Simulation summary

Compound & Space group & Case & experiment & Method & Remark & ω$_{max}$(Γ) [cm^-1] \\
\hline
c-BN & - & ε_[111] = -1.5%, uniaxial & unstrained BN (F-43m): highest zone-centre phonon = 1054 cm⁻¹ & PBE+D4 & without LO-TO splitting & 1091 \\
ordered InP$_{0.5}$As$_{0.5}$ & #115 & -2% equibiaxial strain in (100) & - & GFN1-xTB (tight binding) & without LO-TO splitting & 342 \\